LuSbSe [I4/mmm] by rev-vdW-DF2 -> formation energy from the elements -1.2 eV per atom
PbS (lead sulfide) [P21/m], external pressure of 1.5 GPa by HSE06 hybrid DFT -> calculated energy band gap 1.1 eV; vs measured: PbS (NaCl type, Fm-3m) at ambient pressure: band gap = 0.42 eV
B4N2PAs [P3m1], external pressure of 12 GPa by rSCAN -> electronic DOS in a window of about ±0.2 eV centered on the Fermi energy 0.067 states/eV per atom
InAl3AsBi3 [R3m], same cell size and shape as InAl3AsSb3 by r2SCAN meta-GGA -> electronic DOS in a window of about ±0.2 eV centered on the Fermi energy 0.039 states/eV per atom
SnSi2 [Imma], at 0.5 GPa by optB86b-vdW -> electronic DOS in a window of about ±0.2 eV centered on the Fermi energy 0.112 states/eV per atom
ZnCd2STe2 [C222] by DFT (PBEsol) -> formation energy from the elements -0.4 eV per atom
tungstenite (tungsten disulfide) [P63/mmc], strained +1.12% in shear between [11-20] and [0001] by MACE-MPA-0+D3(BJ) (machine-learned potential) -> lowest zone-center optical phonon frequency (negative if imaginary) 20.41 1/cm
AlRhPdZn [F-43m] by SCAN+rVV10 -> formation energy from the elements -0.9 eV per atom
Ti2Nb4C3 [P-3m1] by PET-OMAD-S (machine-learned potential) -> K0 170 GPa
Ga3AlP3As [Amm2] by DFT (PBEsol) (remark: without LO-TO splitting) -> highest optical phonon frequency at Γ 433 1/cm
CoCu2In2 [P3m1] by PET-OMat-S (machine-learned potential) (remark: without LO-TO splitting) -> highest optical phonon frequency at Γ 209 1/cm
KAgSe [P4/nmm], strained +5.4% in shear between [001] and [110] by DD-r2SCANH -> calculated energy band gap 1.9 eV
Nb3Mo3SnGe [R3] by HSE06 hybrid DFT -> electronic DOS in a window of about ±0.2 eV centered on the Fermi energy 0.295 states/eV per atom
HfTiRuPtSb2 [Cc], [010] axis strained uniaxially by +0.8% by r2SCAN meta-GGA -> d_max from Ti to its first coordination shell 3.228 Å, avg. transverse strain εT -0.243 %
CdZn2Se2Te [P3m1] by DFT-LDA -> volume per atom 25 A^3/atom
ordered AlAs0.5Sb0.5 [P-4m2], [110] axis strained uniaxially by -1.5% by HSE06 hybrid DFT -> calculated energy band gap 1.3 eV
V2MoRh [P4/mmm] by r2SCAN meta-GGA -> volume per atom 14 A^3/atom
NiAu2Cu [Pmmm] by HSE06 hybrid DFT -> electronic DOS in a window of about ±0.2 eV centered on the Fermi energy 0.336 states/eV per atom, average vF 8.748 10⁵ m/s, isotropic shear modulus μ (Hill approximation) 44.38 GPa, Hill-averaged Young's modulus 121.5 GPa, Poisson's ratio (Hill) 0.369, vL (polycrystal) 3.779 km s⁻¹
SrPdAg [P-6m2] by DFT-LDA -> formation energy from the elements -0.4 eV per atom
L12 TiCo3, +1.5% (001) biaxial strain by MEAM (force field) -> E_strain 4.624 meV per atom, mean in-plane stress σ∥ (positive = tensile) 4.157 GPa
hexagonal lithium phosphide by MACE-MPA-0 (machine-learned potential) -> volume per atom 15 A^3/atom; vs measured: volume = 14.63 Å³/atom (167 K, diffraction)
Fe3InSn2 [P6/mmm] by DFT (PBEsol) (remark: not the ground state) -> volume per atom 17 A^3/atom
RbLaO2 [R-3m] by DFT (PBEsol) (remark: without LO-TO splitting) -> highest optical phonon frequency at Γ 412 1/cm
zinc-blende ZnSe [F-43m], +0.5% uniaxial strain along [110] by PET-OMat-S (machine-learned potential) -> average lattice thermal conductivity at room temperature 15.65 W/(m·K), average κL at room temperature (isotopically pure) 16.50 W/(m·K); vs measured: unstrained ZnSe (F-43m): thermal conductivity = 19 W/(m K) (300 K)